Q: What does AM05 give for ordered GaP0.75As0.25 [Pm]?
A: The theoretical largest E_g near the Fermi energy is 0.530 eV and the theoretical HOMO-LUMO energy gap ΔE_HL is 0.530 eV.
Measurements on GaP0.75As0.25 (alloy, F-43m) find a band gap of 2.12 eV (300 K, indirect, single-crystal epitaxial film, optical measurement).

Q: What does HSE06 give for Cd substituting for Li in LiBa2AgP2 [P-6m2] (1 in 4)?
A: The theoretical largest E_g near the Fermi energy is 0.667 eV and the theoretical HOMO-LUMO energy gap ΔE_HL is 0.000 eV.

Q: What does HSE06 give for GaH2Rb [Pnma]?
A: The theoretical largest E_g near the Fermi energy is 2.099 eV and the theoretical HOMO-LUMO energy gap ΔE_HL is 2.099 eV.

Task: estimate the LDA result for nitrogen at the oxygen position (site 1 of 3) in ClO4Y3 [Cmcm] (1 out of 16) (remark: doubtful).
Answer: theoretical largest E_g near the Fermi energy 2.683 eV

Q: What does GGA-PBEsol give for bismuth at the lead position (site 2 of 3) in CdPbS2 [Cm] (8.33% Bi doping)?
A: The theoretical largest E_g near the Fermi energy is 0.849 eV and the theoretical HOMO-LUMO energy gap ΔE_HL is 0.000 eV.

Task: estimate the r²SCAN result for Ga substituting for In in orthorhombic LaInO3 [Pnma] (12.5% Ga).
Answer: theoretical largest E_g near the Fermi energy 3.562 eV and theoretical HOMO-LUMO energy gap ΔE_HL 3.562 eV

Task: estimate the HSE06 result for Cl6CsNb [R-3m].
Answer: theoretical largest E_g near the Fermi energy 3.146 eV and theoretical HOMO-LUMO energy gap ΔE_HL 3.146 eV

Task: estimate the HSE06 result for sulfur at the oxygen position (5-fold site) in layered perovskite LaNaO4Ti (3.12% S doping).
Answer: theoretical largest E_g near the Fermi energy 3.801 eV and theoretical HOMO-LUMO energy gap ΔE_HL 3.801 eV

Task: estimate the HSE06 result for Pt substituting for V in tetragonal scheelite BiVO4 [I41/a] (1 in 4).
Answer: theoretical largest E_g near the Fermi energy 1.372 eV and theoretical HOMO-LUMO energy gap ΔE_HL 0.000 eV

Task: estimate the HSE06 result for a neutral vacancy on the nitrogen sublattice (site 4 of 8) in ordered In0.375Ga0.125Al0.5N [P3m1] (supercell of 48 atoms).
Answer: theoretical largest E_g near the Fermi energy 0.668 eV, theoretical HOMO-LUMO energy gap ΔE_HL 0.614 eV, net spin magnetic moment per cell 1 μ_B and largest single-site spin moment (m_max) 0.072 μ_B

Q: What does r²SCAN+D3(BJ)-ATM give for sodium at the magnesium position in ordered Mg0.4Cd0.2Zn0.4Te [I-4m2] (1 out of 6)?
A: The theoretical largest E_g near the Fermi energy is 1.845 eV and the theoretical HOMO-LUMO energy gap ΔE_HL is 0.000 eV.

Q: What does GW (G₀W₀@r²SCAN) give for hydrogen at the oxygen position in scheelite-type O4VY [I41/a] (12.5% H doping)?
A: The theoretical largest E_g near the Fermi energy is 2.357 eV and the theoretical HOMO-LUMO energy gap ΔE_HL is 2.357 eV.
Measurements on undoped O4VY (zircon, I41/amd) find a band gap of 3.8 eV (single crystal, optical absorption and reflectance).

Task: estimate the SOGGA result for gold at the manganese position in Cl6MnNa2Pb [R3] (1 out of 4) (remark: doubtful: the moment doesn't fit the electron count, so bands are partly filled on this k-mesh).
Answer: theoretical largest E_g near the Fermi energy 1.659 eV and theoretical HOMO-LUMO energy gap ΔE_HL 0.000 eV

Task: estimate the optPBE-vdW result for Hg substituting for Zn (site 1 of 5) in MgZn5SeTe5 [P1] (1 in 10).
Answer: theoretical largest E_g near the Fermi energy 0.956 eV and theoretical HOMO-LUMO energy gap ΔE_HL 0.956 eV

Q: What does HSE06+D3(BJ) give for a neutral vacancy on the sulfur sublattice in SSeW [Pnnm] (supercell of 24 atoms)?
A: The theoretical largest E_g near the Fermi energy is 0.948 eV and the theoretical HOMO-LUMO energy gap ΔE_HL is 0.948 eV.
Experimentally, SSeW (P3m1) has an optical gap of 1.89 eV (film, 1 layer, 4 K, reflectance contrast and photoluminescence).

Q: What does HSE06 give for a neutral cadmium antisite on the tellurium site in Cd7Se5Te2 [I-4m2] (supercell of 28 atoms)?
A: The theoretical largest E_g near the Fermi energy is 0.771 eV, the theoretical HOMO-LUMO energy gap ΔE_HL is 0.038 eV and the largest single-site spin moment (m_max) is 0.043 μ_B.